- monoclinic Al₄N₂PAs (Pm, No. 6): PBEsol DOS within ~0.2 eV of EF 0.090 states/eV per atom
- tetragonal SnZrPb₂O₆ (P4mm, No. 99), cell parameters taken from Pb₂ZrTiO₆: r²SCAN electron effective mass 0.36 m_0
- double perovskite MoZnBa₂O₆: HSE06@PBE theoretical band gap Eg 4.02 eV
- orthorhombic scandium niobate (Pmn2₁, No. 31), cell parameters taken from YNbO₄: PBE+rVV10L (remark: doubtful) orientationally averaged effective hole mass (harmonic average) 2.308 m_0
- cubic germanium telluride: r²SCAN V/N 26.6 Å³/atom [expt.: volume 27.27 Å³/atom (diffraction)]
- InLiO (P4/mmm), at 2.5 GPa: PBE DOS within ~0.2 eV of EF 0.140 states/eV per atom
- W3MoS8 (P-6m2), -2.25% biaxial strain in the (0001) plane: PBE+D3(BJ) V/N 16.8 Å³/atom
- NbP (P-6m2), +1.5% biaxial strain in the (0001) plane, other dimensions held: PBEsol (remark: without LO-TO splitting) highest phonon wavenumber at q = 0 (without LO–TO splitting) 358 cm^-1 [expt.: unstrained NbP (non-centrosymmetric body-centred tetragonal (NbAs type), I41md): highest zone-centre phonon 389.2 cm⁻¹ (single crystal, 300 K, polarized micro-Raman)]
- rhombohedral Ge₉Si (R3m, No. 160): LDA (remark: without LO-TO splitting) highest phonon wavenumber at q = 0 (without LO–TO splitting) 399 cm^-1
- titanium dioxide-II (Pbcn, No. 60), under biaxial strain of -2.4% in the (010) plane: PET-OMat-S (machine-learned potential) elastic strain energy 13.66 meV/atom, average in-plane stress (tensile positive) -8.602 GPa
- orthorhombic NbAlPb₂O₆ (Pmm2, No. 25), cell parameters taken from Pb₂ScNbO₆: LDA theoretical band gap Eg 2.20 eV
- monoclinic WPtSe₂Te₂ (Pm, No. 6): rev-vdW-DF2 V/N 23.9 Å³/atom
- ZrSi2O6 (C2), +1.2% uniaxial strain along [010]: PBE theoretical band gap Eg 5.29 eV
- tetragonal AlBiHgTe₄ (I4̄, No. 82): PET-OMAD-S (machine-learned potential) enthalpy of formation -0.17 eV atom⁻¹
- orthorhombic Sn₄Pd (Ccce, No. 68): LDA enthalpy of formation -0.28 eV atom⁻¹ [expt.: formation enthalpy -135 kJ/mol]
- CuAu-ordered Ga₂PAs, under biaxial strain of +1% in the (100) plane: LDA elastic strain energy 2.287 meV/atom, average in-plane stress (tensile positive) 1.740 GPa
- trigonal Al₁₀WTa (P312, No. 149), -2.4% uniaxial deformation along [112̄0]: r²SCAN elastic strain energy 6.095 meV/atom, uniaxial tensile stress (negative in compression) -5.206 GPa
- Pd2GeSi (Pmma): r²SCAN (remark: doubtful: it includes the strain energy of another functional's geometry) enthalpy of formation -0.38 eV atom⁻¹
- tetragonal ZnMgO₂ (P4̄m2, No. 115), at a pressure of 12 GPa: PBEsol (remark: without LO-TO splitting) highest phonon wavenumber at q = 0 (without LO–TO splitting) 622 cm^-1
- trigonal GeSi₁₁ (P3m1, No. 156): PBEsol theoretical minimum direct band gap 1.310 eV
- monoclinic PdCrOSe (Cm, No. 8): LDA shortest center-to-vertex distance in the Se coordination polyhedron 2.334 Å, longest Se–X distance (X = first-shell neighbor) 2.421 Å
- orthorhombic PbLaLiP₂ (Pmmm, No. 47), uniaxial [100] strain of +1.5%, laterally clamped: PBE DOS within ~0.2 eV of EF 0.304 states/eV per atom, elastic strain energy 1.660 meV/atom, uniaxial tensile stress (negative in compression) 1.605 GPa
- trigonal W₂NbC₂N (P3m1, No. 156), under biaxial strain of +3% in the (0001) plane: PBEsol theoretical band gap Eg 0.00 eV
- trigonal BiGaO₄ (P3₁21, No. 152), under biaxial strain of +1.5% in the (0001) plane: HSE06@PBE theoretical minimum direct band gap 2.409 eV